Calculated properties

Cs2Zn2SbP (space group P-6m2), P-6m2 order with 50% unlike pairs
functional: DFT (r2SCAN)
total energy minus that of the P-6m2 configuration in which 0% of pairs are unlike: -31.32 meV atom⁻¹

rhombohedral SnCd4Te5 (tin cadmium telluride) (space group R3m)
functional: DFT (PBEsol)
formation enthalpy: -0.3 eV per atom

tetragonal CaVNO2 (space group I4/mcm)
functional: hybrid DFT (HSE06)
remark: doubtful
calculated energy gap: 0.4 eV

Co5Ge3 (space group Cmmm), +2.4% biaxial strain in the (010) plane, other dimensions held
functional: DFT (PBEsol)
mean nearest-neighbour distance: 2.428 angstrom
shortest bond length from Co to its first coordination sphere: 2.355 angstrom
maximum first-shell Co–neighbour separation r_max: 2.805 angstrom

tetragonal Au3AgIn3Sb2 (gold silver indium antimonide) (space group I-4m2), -1% isotropic strain within the (110) plane
functional: DFT-LDA
density of electronic states g(E) within roughly 0.2 eV on either side of the Fermi level: 0.282 states/eV per atom

cubic LaAu7O12 (lanthanum gold oxide) (space group Im-3)
functional: MACE-MPA-0 (machine-learned potential)
min. optical phonon freq. at Γ (imag. as negative): -133.8 cm⁻¹

tetragonal La2Rh4FeP3 (lanthanum rhodium iron phosphide) (space group P-4m2)
functional: DFT (PBEsol)
formation enthalpy: -1.0 eV per atom

monoclinic Sc6SnGeS4 (space group C2/m), +2% uniaxial deformation along [010]
functional: HISS
calculated energy gap: 0.0 eV

BaCoSeSO8 (space group Cm), spins parallel
functional: vdW-DF-cx+U
magnetic moment: 0.2 μB/atom

Fe2CoPd (space group I4/mmm)
functional: DFT (PBEsol)
formation enthalpy: 0.1 eV per atom

orthorhombic Au3BiO6 (gold bismuth oxide) (space group Cmmm)
functional: DFT (PBEsol)
V/N: 14 Å^3/atom

cubic Co7In intermetallic (space group Fm-3m), at 2.5 GPa
functional: DFT-LDA
magnetic moment: 1.2 μB/atom

trigonal V3Ti2Se7Te3 (space group P3m1), keeping the Hf3Ti2Se7Te3 lattice
functional: rev-vdW-DF2
magnetic moment: 0.2 μB/atom

Ru6Rh6CuNi3 (space group Fmm2)
functional: DFT (r2SCAN)
D_calc: 11.72 g/cm^3
mean nearest-neighbour distance: 2.577 angstrom
cell parameter a: 8.472 angstrom
cell length b: 10.57 angstrom
unit-cell parameter c: 9.261 angstrom
mean bond length between the Rh site and its 12 nearest neighbours: 2.641 angstrom

orthorhombic Sr4Cd3Ga intermetallic (space group Pmm2)
functional: DFT (r2SCAN)
V/N: 34 Å^3/atom

delta-GaSe (space group P6_3mc)
functional: r2SCAN+D3(BJ)
V/N: 25 Å^3/atom
measured: volume 24.41 Å³/atom (diffraction)

orthorhombic Sr2Al2O5 (strontium aluminum oxide) (space group Immm)
functional: DFT (PBEsol)
formation enthalpy: -2.7 eV per atom

Ga4NP2As (space group Cm)
functional: DFT (r2SCAN)
cell parameter a: 12.31 angstrom
cell length b: 3.735 angstrom
unit-cell parameter c: 6.466 angstrom
D_calc: 4.882 g/cm^3
mean nearest-neighbour distance: 2.176 angstrom
β angle of the conventional unit cell: 100.5 deg

hexagonal N (space group P6_3/mmc), +2% isotropic strain within the (0001) plane
functional: HSE06+D3
remark: doubtful: two programs disagree under rev-vdW-DF2
V/N: 22 Å^3/atom

rhombohedral CsHgN3O6 (space group R3), -4.5% (0001) biaxial strain, out-of-plane dimension fixed
functional: DFT (PBEsol)
remark: doubtful
hole effective mass mh* harmonically averaged over directions: 1.227 m_e

monoclinic AlB5N3P3 (space group Cm)
functional: PET-OMAD-S (machine-learned potential)
formation enthalpy: -0.4 eV per atom

triclinic CuV2O6 (copper vanadium oxide) (space group P-1), +1% uniaxial deformation along [001]
functional: DFT (r2SCAN)
largest single-site spin moment (m_max): 0.664 μ_B
strain-induced change in total energy: 0.273 meV atom⁻¹
uniaxial normal stress (compression negative): 0.656 GPa
measured: unstrained CuV2O6 (triclinic, P-1): ordered moment 0.72 μB (for Cu, 0 K, powder neutron diffraction with NMR extrapolation)

trigonal Cd4Zn2Se5Te (space group P3m1)
functional: DFT (r2SCAN)
hole effective mass mh* harmonically averaged over directions: 0.299 m_e

La2Ni2SnSiAs2 (space group P4mm), +1% biaxial strain in the (001) plane, other dimensions held
functional: DFT (r2SCAN)
mean nearest-neighbour distance: 2.587 angstrom
shortest bond length from Sn to its first coordination sphere: 2.514 angstrom
maximum first-shell Sn–neighbour separation r_max: 2.643 angstrom